With r2SCAN, we obtain for a substitutional nickel impurity at the titanium site (NiTi) (12-fold site) in Ti5Se4 (I4/m) (on 1 of 15 sublattice sites) a substitution energy of 0.90 eV.

Calculations on Pd2Au2AgCu2 (C2/m) with r2SCAN yield a shortest distance between two atoms of 2.632 Å.

With LDA, we obtain for a sheet of HfSnSe4 (P21/m) (1 layer) an ionization energy of 6.12 eV.

With PET-OMAD-S (machine-learned potential), we obtain for AgZnAlSe3 (P1) a volume of 23.5 Å³/atom.

With PBEsol, we obtain for a substitutional germanium impurity at the indium site (GeIn) in Ba5Pt2In (Fmmm) (on 1 of 4 sublattice sites) a substitution energy of -0.30 eV.

With PBEsol, we obtain for the (100) facet of Zr4PtZn (C2/m) (5.4 Å thin film) a mean distance to the nearest neighbour of 2.755 Å, a distance between the film's outermost nuclei of 3.178 Å and a shortest distance between two atoms of 2.730 Å.

With PBEsol, we obtain for a substitutional silicon impurity at the bismuth site (SiBi) in Ag2SnBiTe4 (P2/m) (on 1 of 4 sublattice sites) (remark: doubtful) a density of states within about 0.4 eV of the Fermi level of 0.360 states/eV per atom.

With PBEsol, we obtain for a neutral gold-on-silver antisite defect (AuAg) (site 1 of 7) in AuAg12Sn3 (Amm2) (32-atom supercell) a density of states within about 0.4 eV of the Fermi level of 0.286 states/eV per atom.

Calculations on a neutral vacancy on the titanium sublattice (VTi) in Zr3TiO (Pm-3m) (35-atom supercell) with HSEsol yield a density of states within about 0.4 eV of the Fermi level of 0.661 states/eV per atom.

Calculations on the (11-20) facet of SrGaSi (P-6m2) (22.9 Å thin film) with HSE12s yield a work function of 3.75 eV.

Calculations on a substitutional carbon impurity at the nitrogen site (CN) (next to 2 Ge) in Y2ZnGeN4 (Pm) (on 1 of 16 sublattice sites) with vdW-DF2 yield a net spin moment of the cell of 0.999 μB and a largest spin moment on one atom of 0.356 μB.

Calculations on a neutral Se vacancy (site 1 of 2) in Zn4SSe2Te (I-4) (32-atom cell, from the pure elements) with r2SCAN yield a defect formation energy of 4.10 eV.

With r2SCAN, we obtain for a neutral Au-on-Ni antisite (site 1 of 2) in Ni2AuCu (I-4m2) (32-atom cell) a density of states within about 0.4 eV of the Fermi level of 0.824 states/eV per atom, a spin polarisation near the Fermi level of -59.82 %, a net spin moment of the cell of 8.61 μB and a largest spin moment on one atom of 0.728 μB.

With PBEsol, we obtain for a (110) thin film of Y3Au2Zn (~13 Å thick, outermost Au replaced by Li) a work function of 3.51 eV.

Calculations on Hf4NbVGe4 (P4/m) with mBEEF yield a density of states within about 0.4 eV of the Fermi level of 0.528 states/eV per atom and an energy of mixing from Hf2NbGe2 and Hf2VGe2 in the P4/mbm structure of 3.544 meV/atom.

With rVV10, we obtain for YSc2H3I6 (Cm) a volume of 25.0 Å³/atom.

With SCAN, we obtain for a substitutional molybdenum impurity at the vanadium site (Mo_V) in V2WB6 (P6/mmm) (on 1 of 6 sublattice sites) a density of states within about 0.4 eV of the Fermi level of 0.425 states/eV per atom.

Experimentally, YRh (Pm-3m) has a volume of 19.77 Å³/atom (diffraction). Calculations on B2 YRh (Pm-3m) with PBEsol yield a volume of 19.4 Å³/atom.

With PBEsol, we obtain for ordered Ba0.5Sr0.5CaZnN2 (Amm2) a longitudinal speed of sound in a polycrystal of 4.965 km/s, a transverse speed of sound in a polycrystal of 2.608 km/s and an elastic Debye temperature of 330.1 K.

Calculations on Cd substituting for Ga (site 2 of 3) in Ca2Ir3ZnGa4 (P-4m2) (1 in 16) with r2SCAN+SOC yield a substitution energy of 1.43 eV.

Calculations on FrRbO4 (C2/m) with PBEsol (remark: without LO-TO splitting) yield a top optical phonon of 1186 cm-1.

With HSE06, we obtain for a substitutional chlorine impurity at the tellurium site (ClTe) (site 3 of 3) in Cd5HgTe6 (P1) (on 1 of 18 sublattice sites) a computed widest gap near the Fermi level of 1.096 eV and a computed gap between filled and empty levels of 0.000 eV.

With HSE06, we obtain for a substitutional lead impurity at the indium site (PbIn) in InSnBr3 (R3c) (on 1 of 6 sublattice sites) (remark: doubtful: it includes the strain energy of another functional's geometry) a substitution energy of 1.33 eV.

Calculations on the (110) facet of RuPtNiAl3 (P4mm) (4.3 Å thin film) with HSE06 (remark: doubtful: it includes the strain energy of another functional's geometry) yield a surface energy of 1.97 J/m2.

Calculations on the (11-20) facet of RhCo3Pt (R3m) (6.5 Å thin film) with PBEsol yield a work function of 4.73 eV.

Calculations on a sheet of AgNCO (P21/m) (1 layer) with vdW-DF-C09 (remark: doubtful: it includes the strain energy of another functional's geometry) yield an energy of formation of -0.03 eV/atom.

With HSE06, we obtain for a neutral krypton interstitial defect (Kr_i) in Hf6NS (P-31c) (32-atom supercell) a density of states within about 0.4 eV of the Fermi level of 0.355 states/eV per atom.

With HSE12s, we obtain for the (100) facet of ordered RbCl0.8I0.2 (C2/m) (13.6 Å thin film) an electron affinity of 0.98 eV.

With optB88-vdW, we obtain for Mg3Y3LuCo2 (Pm) (remark: doubtful: it includes the strain energy of another functional's geometry) an energy of mixing from Mg3Y4Co2 and Mg3Lu4Co2 in the P2/m structure of -1.782 meV/atom.

Calculations on a neutral N vacancy (site 8 of 8) in In3Ga3Al2N8 (Pm) (32-atom cell) with r2SCAN yield a mean outward shift of the defect site's first shell of neighbours of 0.020 Å and a largest shift of a host atom of 0.377 Å.

Calculations on a substitutional antimony impurity at the zinc site (SbZn) in BeZnS2 (Pna21) (on 1 of 8 sublattice sites) with PBEsol yield a substitution energy of 3.67 eV.

Calculations on a neutral vacancy on the cadmium sublattice (VCd) (site 1 of 6) in ordered CdSe0.5Te0.5 (Pmm2) (24-atom host supercell, chemical potentials taken from the elemental phases) with HSE06 (remark: doubtful: it includes the strain energy of another functional's geometry) yield a defect formation energy of 4.21 eV.